r²SCAN predicts that the bismuth mercury oxide Bi₂HgO₆ (No. 162) has a formation energy per atom of -0.7 eV/atom.
r²SCAN gives the actinium titanium oxide Ac₂Ti₂O₇ (No. 36) a calculated band gap E_g of 3.3 eV.
r²SCAN+U gives the cerium molybdenum oxide CeMo₂O₇ (No. 11) a mass density of 5.72 g cm⁻³.
r²SCAN+U gives the manganese chromium fluoride MnCrF₅ (No. 15) (remark: the magnetic order is undecided) a magnetic moment of 1.1 μB/atom.
DD-r²SCANH with spin-orbit coupling gives Ta₃SBr₇ (No. 8) a calculated band gap E_g of 2.0 eV.
r²SCAN predicts that the yttrium scandium germanide YScGe (No. 62) (ISPIN = 1) has a mean atomic volume of 23 Å^3/atom.
When PbF2 (Pnma) is measured, the density is 8.44 g/cm³ (orthorhombic, 298 K). When PbF2 (Fm-3m) is measured, the band gap is 5.84 eV (298 K, reflectance). r²SCANh gives alpha-PbF2 (Pnma) a calculated smallest direct band-gap energy E_g,dir of 5.76 eV, a mass density of 8.52 g cm⁻³ and an energy above the lowest-energy combination of other phases of -196 meV/atom.
r²SCAN+U predicts that FeCmO₃ (No. 62) has a formation energy per atom of -2.7 eV/atom.